DFT results

With PBEsol, we obtain for Na₃Ag₃P₂ in #47 an enthalpy of formation of 0.07 eV per atom.
With PBEsol, we obtain for SrCuO₂ in #123 (in the CaCuO₂ lattice) a nearest-neighbor distance averaged over all atoms of 2.054 Å and an average Sr-site bond length (8 nearest neighbors) of 2.478 Å.
With r2SCAN, we obtain for palladium thiophosphate (Pd₃P₂S₈) in #164 (-1% isotropic strain within the (0001) plane) a hole effective mass (harmonic mean over directions) of 1.178 m_0.
Calculations on Cd2SnO4 in Pbam with PBEsol yield a volume per atom of 12.7 Å³ per atom. Measurements on it find a volume of 12.51 Å³/atom (diffraction).
With SevenNet-0 (machine-learned potential), we obtain for ordered Sn₀.₅Si₀.₅C in #160 a c44 of 80.05 GPa.
With PBE+D3, we obtain for Mg₃Cd₄O₇ in #160 (remark: doubtful: it includes the strain energy of another functional's geometry) an enthalpy of formation of -1.64 eV per atom.
Calculations on Fe₃CoNi₃ in #8 with PBEsol yield a volume per atom of 10.7 Å³ per atom.
Calculations on Co₄ZnPb in #187 with PBE yield an enthalpy of formation of 0.42 eV per atom.
Calculations on Ga4Sb3Bi in Pmm2 with LDA yield a volume per atom of 28.5 Å³ per atom.
With rev-vdW-DF2, we obtain for ordered InTe₀.₅Se₀.₅ in #187 ((0001) in-plane biaxial strain of +4.5%, no out-of-plane cell relaxation) a strain energy E_s of 26.40 meV per atom and a half-trace of the in-plane stress tensor (compression negative) of 2.583 GPa.
Calculations on Ga₂Al₂SnO₈ in #12 (+1% isotropic strain within the (100) plane) with PET-OMat-S (machine-learned potential) yield a strain energy E_s of 2.140 meV per atom and a half-trace of the in-plane stress tensor (compression negative) of 3.001 GPa.
Calculations on a 2D sheet of BiSbSeTe₂ with PBEsol yield a calculated minimum direct band gap of 0.960 eV.